LaBiFe2O6 (R3), +2% biaxial strain in the (0001) plane | DFT-LDA | magnetic moment per atom: 0.0 μB per atom
ZrOS (F-43m) | r²SCAN (remark: without LO-TO splitting) | top zone-centre optical mode: 376 cm-1
SnSSe, sheet | DFT-LDA | in-plane ⟨Y2D⟩: 66.24 N/m
HfS2, sheet | GGA-PBE | E_form: -1.6 eV/atom
NaCl (Fm-3m), on the lattice of NaBr | GGA-PBE (remark: without LO-TO splitting) | top zone-centre optical mode: 74 cm-1; vs measured: unstrained NaCl (cubic, Fm-3m): zone-centre TO phonon = 164 cm⁻¹
ferroelectric orthorhombic HfO2, +2% biaxial strain in the (001) plane | HSE06@PBE | calculated lowest direct band-gap energy E_dir: 6.566 eV; vs measured: unstrained HfO2 (phase not stated): smallest direct gap = 5.9 eV
hexagonal ZnS | GGA-PBEsol (remark: without LO-TO splitting) | top zone-centre optical mode: 336 cm-1; vs measured: ZnS (F-43m): highest zone-centre phonon = 277 cm⁻¹ (Raman scattering at room temperature)
Ti2TaNbN4 (R3m), -1.6% biaxial strain in the (0001) plane | GGA-PBEsol | volume per atom: 10 Å³ per atom
MnPtPdNi (Pmmm) | WC | near-Fermi-level density of states (DOS, window half-width ≈ 0.2 eV): 0.937 states/eV per atom | average Fermi velocity: 3.047 10⁵ m/s | spin polarization near EF: -2.45 % | largest atomic spin magnetic moment: 3.602 μ_B
ordered CoSi0.5Ge0.5 (Pmc21), +1.6% uniaxial strain along [100], other dimensions held | GGA-PBE | near-Fermi-level density of states (DOS, window half-width ≈ 0.2 eV): 0.716 states/eV per atom | energy difference ΔE with respect to the unstrained lattice: 1.720 meV per atom | uniaxial stress σ (positive in tension): 2.811 GPa
Pb5SeTe4 (I4/mmm) | WC (remark: doubtful: it includes the strain energy of another functional's geometry) | E_form: -0.4 eV/atom
MoZrN2 (P-6m2) | GGA-PBE (remark: doubtful) | average Fermi velocity: 2.637 10⁵ m/s
CaF2 (Fm-3m), -1% biaxial strain in the (001) plane | PBE0@PBE | calculated E_gap: 10.3 eV; vs measured: unstrained CaF2 (fluorite, Fm-3m): band gap = 12.0 eV
Au2In (P63/mmc) | PET-OMAD-S (machine-learned potential) | volume per atom: 19 Å³ per atom
Zn2STe (P-4m2), -2.25% biaxial strain in the (110) plane | DFT-LDA | direction-averaged hole mass mh (harmonic mean): 0.196 m₀
SbB2N3 (Cm), on the lattice of AlB2N3 | DFT-LDA | near-Fermi-level density of states (DOS, window half-width ≈ 0.4 eV): 0.095 states/eV per atom